{"compound": "TiAg₄", "space_group": "I4/m", "method": "PBEsol", "bulk elastic modulus [GPa]": 131}
{"compound": "CdZn₄SeTe₄", "space_group": "Cm", "system": "neutral cadmium-on-tellurium antisite (site 4 of 4), 30 atoms/cell", "method": "HSE06", "calculated width of the largest electronic gap close to E_F [eV]": 0.893, "calculated E_LUMO − E_HOMO [eV]": 0.000}
{"compound": "NiCo₂Ge₂", "space_group": "Pmma", "system": "substitutional indium impurity at the germanium site (9-fold site), substitution level 1/12", "method": "r²SCAN+SOC", "N(E) within ~0.4 eV of E_F [states/eV per atom]": 0.672}
{"compound": "TlPS₃", "space_group": "Immm", "method": "r2SCAN", "cell volume per atom [Å^3/atom]": 25.6, "experimental value": "volume 24.65 Å³/atom (diffraction)"}
{"compound": "Rb₂NaIrCl₆", "space_group": "P3̄m1", "method": "r2SCAN", "cell volume per atom [Å^3/atom]": 28.5}
{"compound": "Au₂ZnGa₂(0001) surface", "space_group": "P3̄m1", "system": "15.8 Å thick layer", "method": "PBEsol", "remark": "doubtful: the k-mesh, or the interpolation on it, may be too coarse", "WF [eV]": 4.53}
{"compound": "TiMo₄(0001) surface", "space_group": "R3̄m", "system": "18.1 Å thick layer", "method": "PBEsol", "N(E) within ~0.2 eV of E_F [states/eV per atom]": 0.652}
{"compound": "GaAl₅P₄As₂", "space_group": "P3m1", "system": "neutral aluminum-on-arsenic antisite (next to 4 Al), 36 atoms/cell", "method": "WC", "calculated E_LUMO − E_HOMO [eV]": 0.000}
{"compound": "MgBrAt", "space_group": "C2/m", "system": "2D sheet, 1L", "method": "r²SCAN+D3(BJ)", "VBM depth below vacuum [eV]": 6.02}
{"compound": "BaCuO₄", "space_group": "P1̄", "method": "WC", "remark": "doubtful", "harmonic average of the effective mass of holes over crystal directions [m₀]": 2.771}
{"compound": "FePt₄(110) surface", "space_group": "I4/m", "system": "8.7 Å thick layer", "method": "SevenNet-l3i5 (machine-learned potential)", "E_surf [J m-2]": 1.56}
{"compound": "In₃AlGaP₂As₃", "space_group": "Pm", "method": "HSE06", "crystal density [g/cm3]": 4.809, "average distance from each atom to its closest neighbor [angstrom]": 2.501, "cell length a [angstrom]": 7.165, "lattice parameter b [angstrom]": 4.137, "cell length c [angstrom]": 17.13, "lattice parameter β (conventional cell) [degrees]": 98.02}